Simulation summary

1. Ca2HgWO6 (P21/c): r²SCAN incompressibility 116 GPa
2. HfPdGa (P-62m): r²SCAN incompressibility 158 GPa
3. NiPt3Si2 (P-62m): r²SCAN incompressibility 227 GPa
4. BaTe2 (I4/mcm): r2SCAN+rVV10 incompressibility 33 GPa
5. CuAu2TaTe4 (P-42m): r2SCAN+rVV10 incompressibility 35 GPa
6. ScNi2Ga (P63/mmc): GGA-PBE incompressibility 121 GPa
7. EuPd2P2 (I4/mmm): r²SCAN incompressibility 121 GPa
8. ScNiGa (Pnma): r²SCAN incompressibility 118 GPa
9. Li5Nd4LuSe2S8 (P-1): r²SCAN incompressibility 45 GPa
10. Ca2In3 (P4/mbm): r²SCAN incompressibility 39 GPa
11. CrTiSbO6 (P42nm): r²SCAN incompressibility 223 GPa
12. LaYNiZn3 (Cm): GGA-PBE incompressibility 64 GPa
13. Ca2NiN2 (I4/mmm): GGA-PBE incompressibility 85 GPa
14. Laves phase CsBi2 (Fd-3m): r²SCAN incompressibility 30 GPa
15. MnPtBe2 (Fm-3m): r²SCAN incompressibility 168 GPa
16. WB3P5 (P63mc): r²SCAN incompressibility 164 GPa
17. NbAs (I41md): r²SCAN incompressibility 172 GPa; vs experiment: bulk modulus = 180 GPa (tetragonal, high-pressure XRD)
18. V4Cr2C3H3 (C2/m), non-spin-polarized: r²SCAN incompressibility 278 GPa
19. B2 MgTl: r²SCAN incompressibility 41 GPa
20. Bi2ZnO6 (P42/mnm): r²SCAN incompressibility 148 GPa
21. V3Mo2GaC4 (P63/mmc): r²SCAN incompressibility 258 GPa
22. La2ZnSb4 (I-4m2): r²SCAN incompressibility 59 GPa
23. CaTiF6 (Fm-3m): GGA-PBE incompressibility 56 GPa; vs experiment: bulk modulus = 29 GPa (powder, 295 K, high-pressure X-ray diffraction)
24. Ba2Sc2O5 (I4122): r²SCAN incompressibility 113 GPa
25. RbAuTe (Pmma): r2SCAN+rVV10 incompressibility 19 GPa
26. Y2CF2 (P-3m1): r2SCAN+rVV10 incompressibility 129 GPa
27. YAl4C4 (P-3m1): r²SCAN incompressibility 162 GPa
28. Nb4CoSi (P4/mcc): r²SCAN incompressibility 200 GPa
29. NbCoB2 (Pnma): r²SCAN incompressibility 276 GPa
30. WReNi2Ir2 (P21/m): r²SCAN incompressibility 328 GPa
31. pyrite-type NiS2 (Pa-3): r²SCAN incompressibility 94 GPa; vs experiment: bulk modulus = 109 GPa (vaesite, linear P-V fit to 4 GPa, static compression)
32. Ta2Ni9Bi (I4/mmm): r²SCAN incompressibility 198 GPa